Computed values

According to WC, Al-site Na (Na_Al) in chalcopyrite silver aluminum sulfide (10% Na) has a theoretical largest energy gap near the Fermi level of 1.986 eV and a theoretical E_gap (HOMO-LUMO) of 0.000 eV. Experiment gives undoped AgAlS2 (I-42d) a band gap of 3.13 eV (single crystal, room-temperature gap).